DFT results

We ran MACE-MPA-0 (machine-learned potential) on FeSi-type cobalt monosilicide (+3.6% biaxial strain in the (001) plane, other dimensions held) (remark: without LO-TO splitting) and found that its highest zone-center phonon is 369 cm-1. As measured, unstrained CoSi (B20 cubic, P213) has a highest zone-centre phonon of 423.4 cm⁻¹ (single crystal, 40 K, inelastic neutron scattering).
When Hf₂Zr₂C₃P in R3̄m, No. 166 is calculated with PET-MAD-S 1.6 (machine-learned potential) (remark: without LO-TO splitting), the highest zone-center phonon is 603 cm-1.
When YLiTi₂O₆ in Pmn2₁, No. 31 is calculated with SevenNet-0 (machine-learned potential) (remark: without LO-TO splitting), the highest zone-center phonon is 751 cm-1.
When Pb2MgSn2Te5 in P4mm is calculated with PET-MAD-S 1.6 (machine-learned potential) (remark: without LO-TO splitting), the highest zone-center phonon is 203 cm-1.
When AgSe in F4̄3m, No. 216 is calculated with PET-OMat-S (machine-learned potential) (remark: without LO-TO splitting), the highest zone-center phonon is 153 cm-1.
When Co₂PtPd in Cmmm, No. 65 is calculated with EAM (force field) (remark: without LO-TO splitting), the highest zone-center phonon is 270 cm-1.
When C1b MnPtSn (at 12 GPa) is calculated with DFT-PBEsol (remark: without LO-TO splitting), the highest zone-center phonon is 214 cm-1.
When Y2HfGeO7 in Cm is calculated with DFT-PBEsol (remark: without LO-TO splitting), the highest zone-center phonon is 888 cm-1.
We ran PET-OMat-S (machine-learned potential) on Hf₃VO₈ in Cmmm, No. 65 (remark: without LO-TO splitting) and found that its highest zone-center phonon is 725 cm-1.
We ran PET-OMat-S (machine-learned potential) on AuCu3-type ScIn₃ (-3.6% uniaxial strain along [111]) (remark: without LO-TO splitting) and found that its highest zone-center phonon is 193 cm-1.
When spinel ZnIn2O4 in Fd-3m is calculated with DFT-PBEsol (remark: without LO-TO splitting), the highest zone-center phonon is 575 cm-1.
When FeCoS2 in Imm2 is calculated with MACE-MPA-0 (machine-learned potential) (remark: without LO-TO splitting), the highest zone-center phonon is 294 cm-1.
We ran DFT-PBE on lanthanum aluminate in I4/mcm, No. 140 (+3% uniaxial strain along [001]) (remark: without LO-TO splitting) and found that its highest zone-center phonon is 716 cm-1.
We ran DFT-PBEsol on an atomically thin sheet of Sb₂SeTe₂ (remark: without LO-TO splitting) and found that its highest zone-center phonon is 186 cm-1.
We ran CHGNet 0.3.0 (machine-learned potential) on Zr₂Ag in I4/mmm, No. 139 (remark: doubtful: it relaxed to a cell whose proportions differ from the given one's by over 8%; without LO-TO splitting) and found that its highest zone-center phonon is 174 cm-1.
When InAl2BP4 in P3m1 (+1.5% uniaxial strain along [0001], other dimensions held) is calculated with DFT-PBEsol (remark: without LO-TO splitting), the highest zone-center phonon is 660 cm-1.
We ran BLYP on a sheet of TaS2 (+3.2% biaxial strain in its plane) (remark: without LO-TO splitting) and found that its highest zone-center phonon is 333 cm-1.
When ordered Cd₀.₅Hg₀.₅Te in P4̄m2, No. 115 (at 2 GPa) is calculated with DFT-PBEsol (remark: without LO-TO splitting), the highest zone-center phonon is 161 cm-1.
We ran DFT-PBEsol on Ga₂CS in P3m1, No. 156 (+1.2% biaxial strain in the (10-10) plane) (remark: without LO-TO splitting) and found that its highest zone-center phonon is 626 cm-1.
We ran DFT-PBEsol on Ga₂NP in P3m1, No. 156 (on the lattice of Al2NP) (remark: without LO-TO splitting) and found that its highest zone-center phonon is 584 cm-1.
We ran SevenNet-0 (machine-learned potential) on CuNbO₃ in R3̄, No. 148 (remark: without LO-TO splitting) and found that its highest zone-center phonon is 689 cm-1.
When thallium bismuth sulfide in R3̄m, No. 166 (-1.2% uniaxial strain along [11-20]) is calculated with DFT (LDA) (remark: without LO-TO splitting), the highest zone-center phonon is 243 cm-1.
We ran DFT-PBE on LaPd2Ge2 in I4/mmm (at 2 GPa) (remark: without LO-TO splitting) and found that its highest zone-center phonon is 225 cm-1.
When LiCoF₄ in P2₁/c, No. 14 is calculated with DFT-r2SCAN (remark: not the ground state; without LO-TO splitting), the highest zone-center phonon is 595 cm-1.
When scheelite lanthanum niobate (+1.5% biaxial strain in the (001) plane) is calculated with DFT-PBE (remark: without LO-TO splitting), the highest zone-center phonon is 774 cm-1. As measured, LaNbO4 (C2/c) has a highest zone-centre phonon of 803 cm⁻¹ (at room temperature, by Raman spectroscopy, on a polycrystal).
We ran MACE-MPA-0 (machine-learned potential) on Cu3HgC in Pm-3m (+1.2% biaxial strain in the (001) plane) (remark: without LO-TO splitting) and found that its highest zone-center phonon is 458 cm-1.
When an atomically thin sheet of Al₄TeSe₂S (+4% uniaxial strain in its plane, at right angles to a shortest lattice vector, other dimensions held) is calculated with PET-OMAD-S+D3(BJ) (machine-learned potential) (remark: without LO-TO splitting), the highest zone-center phonon is 449 cm-1.
When YInN2 in P4/nmm (+0.75% biaxial strain in the (001) plane) is calculated with DFT-PBE (remark: without LO-TO splitting), the highest zone-center phonon is 590 cm-1.
When ordered Cd₀.₅Zn₀.₅S in P3m1, No. 156 (+2% biaxial strain in the (0001) plane, other dimensions held) is calculated with DFT-PBEsol (remark: without LO-TO splitting), the highest zone-center phonon is 310 cm-1.
We ran GFN1-xTB (tight binding) on rutile titanium dioxide (remark: without LO-TO splitting) and found that its highest zone-center phonon is 668 cm-1. Experimentally, TiO2 (P42/mnm) has a highest zone-centre phonon of 826 cm⁻¹ (rutile, Raman-active B2g mode).
When wurtzite GaAs in P63mc is calculated with GFN1-xTB (tight binding) (remark: without LO-TO splitting), the highest zone-center phonon is 216 cm-1. In the lab, GaAs (P63mc) shows a highest zone-centre phonon of 267 cm⁻¹ (nanostructure, Raman scattering at room temperature).
We ran GFN1-xTB (tight binding) on NbWMo₂S₈ in Pmm2, No. 25 (remark: doubtful: it relaxed to a cell whose proportions differ from the given one's by over 8%; without LO-TO splitting) and found that its highest zone-center phonon is 407 cm-1.